hexagonal close-packed tin (pressurized to 1.5 GPa) was studied in SevenNet-0 (machine-learned potential), where its atomic volume equals 27 Å³ per atom. In the lab, Sn (I41/amd) at ambient pressure shows a volume of 27.05 Å³/atom (diffraction). fcc molybdenum was studied in EAM (force field), where its atomic volume equals 17 Å³ per atom. Experimentally, Mo (Im-3m) has a volume of 15.57 Å³/atom (diffraction). Within PBE+D3(BJ), sinoite (disilicon dinitride oxide) ((001) biaxial strain, ε_∥ = +1%, ε_⊥ = 0) is found to have a m_e* of 0.45 mₑ. Within PET-OMat-S (machine-learned potential), BaCa3O4 in #12 (-2.25% (010) biaxial strain) is found to have an atomic volume of 16 Å³ per atom. Within PBE+U, LiFe2Ni3O8 in #160 is found to have a net magnetization of 0.2 μB/atom. tetragonal SrSnO3 in I4/mcm (+2.25% uniaxial strain along [001]) was studied in PET-OMat-S (machine-learned potential), where its energy relative to the unstrained structure equals 4.375 meV/atom and its uniaxial stress (tension positive) equals 4.432 GPa. Within GFN1-xTB (tight binding), NbWS4 in #187 (+0.5% (0001) biaxial strain) is found to have a minimum optical phonon frequency ω_min at the Γ point (imaginary modes negative) of 14.74 cm⁻¹. aluminium phosphate in #186 was studied in DFT-PBE (remark: doubtful), where its hole effective mass (harmonic mean over directions) equals 1.750 mₑ. TaNbC in #156 (uniaxially strained by +2% along [1-100]) was studied in DFT-PBEsol, where its atomic volume equals 14 Å³ per atom. Within revTPSS, MgCd4Zn3O8 in Pm (-2.4% uniaxial strain along [001]) (remark: doubtful: the gap is so narrow that the bands may be inverted) is found to have a hole effective mass (harmonic mean over directions) of 0.225 mₑ. Within DFT-r2SCAN, AuAlSSe in #9 is found to have an enthalpy of formation of -0.7 eV atom⁻¹. Within DFT-PBEsol, MoSiC2 in #156 (+3% (11-20) biaxial strain) is found to have a strain perpendicular to the (11-20) plane of -2.261 %.